Computed values

Task: estimate the GGA-PBEsol result for Cd2STe in P-4m2.
Answer: Voigt–Reuss–Hill shear modulus 15.04 GPa, Young's modulus E in the Hill approximation 41.01 GPa, elastic stiffness constant C11 76.93 GPa, elastic stiffness constant C12 30.61 GPa, elastic stiffness constant C13 43.72 GPa and elastic stiffness constant C33 60.61 GPa

Task: estimate the PET-OMat-S (machine-learned potential) result for CoSiV in F-43m.
Answer: Voigt–Reuss–Hill shear modulus 95.72 GPa, Young's modulus E in the Hill approximation 245.9 GPa, elastic stiffness constant C11 315.0 GPa, elastic stiffness constant C12 128.0 GPa, elastic stiffness constant C44 97.23 GPa and Voigt-Reuss-Hill Poisson ratio ν_VRH 0.285

Task: estimate the PBE+U result for cubic STO.
Answer: Voigt–Reuss–Hill shear modulus 111.6 GPa, Young's modulus E in the Hill approximation 273.6 GPa, elastic stiffness constant C11 314.7 GPa, elastic stiffness constant C12 91.57 GPa, elastic stiffness constant C44 111.7 GPa and Voigt-Reuss-Hill Poisson ratio ν_VRH 0.225
Measurements on it find a shear modulus of 115 GPa, a Young's modulus of 267 GPa, a C11 of 311.6 GPa (cubic perovskite, single crystal, 295 K, resonant ultrasound spectroscopy), a C12 of 102.5 GPa (cubic perovskite, single crystal, 295 K), a C44 of 122 GPa (cubic perovskite, single crystal, 300 K, resonant ultrasound spectroscopy) and a Poisson's ratio of 0.226 (perovskite, 298 K, Hill average of single-crystal elastic constants, ultrasonic pulse).

Task: estimate the SevenNet-0 (machine-learned potential) result for MnFeCo2 in P4mm.
Answer: Voigt–Reuss–Hill shear modulus 100.8 GPa, Young's modulus E in the Hill approximation 278.0 GPa, elastic stiffness constant C11 562.7 GPa, elastic stiffness constant C12 257.3 GPa, elastic stiffness constant C13 349.9 GPa and elastic stiffness constant C33 432.1 GPa

Q: What does r2SCAN+D3(BJ) give for cubic barium stannate?
A: The Voigt–Reuss–Hill shear modulus is 107.6 GPa, the Young's modulus E in the Hill approximation is 266.0 GPa, the elastic stiffness constant C11 is 310.9 GPa, the elastic stiffness constant C12 is 96.67 GPa, the elastic stiffness constant C44 is 107.9 GPa and the Voigt-Reuss-Hill Poisson ratio ν_VRH is 0.236.
When BaSnO3 (Pm-3m) is measured, the shear modulus is 99.9 GPa (ceramic, 298 K, 95% dense), the Young's modulus is 244 GPa (cubic, ceramic, 298 K, about 95% dense) and the Poisson's ratio is 0.22 (cubic, ceramic, 298 K, about 95% dense, derived from measured E and G).

Task: estimate the PBE+D3(BJ) result for In4SSe3 in P3m1.
Answer: Voigt–Reuss–Hill shear modulus 15.11 GPa, Young's modulus E in the Hill approximation 38.57 GPa, elastic stiffness constant C11 66.38 GPa and elastic stiffness constant C12 22.23 GPa

Task: estimate the GGA-PBEsol result for MgZnAl4O8 in F-43m.
Answer: Voigt–Reuss–Hill shear modulus 101.5 GPa, Young's modulus E in the Hill approximation 260.0 GPa, max. Γ phonon freq. (computed cell) 750.1 cm^-1, ΔE_mix vs. Fd-3m ZnAl2O4 and Fd-3m MgAl2O4 -1.759 meV atom⁻¹, Voigt-Reuss-Hill Poisson ratio ν_VRH 0.280 and longitudinal sound speed in the polycrystalline material 9.043 km s⁻¹

Task: estimate the PET-OMat-S (machine-learned potential) result for As2GaIn4Sb3 in R3m.
Answer: Voigt–Reuss–Hill shear modulus 19.84 GPa, Young's modulus E in the Hill approximation 51.27 GPa, elastic stiffness constant C11 69.59 GPa, elastic stiffness constant C12 28.77 GPa, elastic stiffness constant C13 23.20 GPa and elastic stiffness constant C33 81.11 GPa

Q: What does PET-OMat-S (machine-learned potential) give for Bi2FeO6Ru in R3?
A: The Voigt–Reuss–Hill shear modulus is 33.11 GPa, the Young's modulus E in the Hill approximation is 89.77 GPa, the max. Γ phonon freq. (computed cell) is 607.6 cm^-1, the Voigt-Reuss-Hill Poisson ratio ν_VRH is 0.355, the longitudinal sound speed in the polycrystalline material is 4.189 km s⁻¹ and the transverse elastic wave velocity in the polycrystal is 1.984 km s⁻¹.

Q: What does MACE-MPA-0 (machine-learned potential) give for InN (indium nitride) in F-43m?
A: The Voigt–Reuss–Hill shear modulus is 46.89 GPa, the Young's modulus E in the Hill approximation is 123.4 GPa, the elastic stiffness constant C11 is 147.2 GPa, the elastic stiffness constant C12 is 93.87 GPa, the elastic stiffness constant C44 is 68.39 GPa and the Voigt-Reuss-Hill Poisson ratio ν_VRH is 0.316.

Q: What does GFN1-xTB (tight binding) give for GeSi7 in P-43m?
A: The Voigt–Reuss–Hill shear modulus is 44.68 GPa, the Young's modulus E in the Hill approximation is 113.4 GPa, the enthalpy of mixing ΔH_mix with respect to pure Fd-3m silicon and Fd-3m germanium is -53.68 meV atom⁻¹, the Voigt-Reuss-Hill Poisson ratio ν_VRH is 0.269, the hardness (Vickers, empirical estimate) is 6.746 GPa and the longitudinal sound speed in the polycrystalline material is 7.513 km s⁻¹.

Task: estimate the GGA-PBEsol result for YSc3Pt4Bi4 in P-43m.
Answer: Voigt–Reuss–Hill shear modulus 46.70 GPa, Young's modulus E in the Hill approximation 122.3 GPa, max. Γ phonon freq. (computed cell) 218.5 cm^-1, ΔE_mix vs. F-43m YPtBi and F-43m ScPtBi 7.390 meV atom⁻¹, Voigt-Reuss-Hill Poisson ratio ν_VRH 0.310 and longitudinal sound speed in the polycrystalline material 3.904 km s⁻¹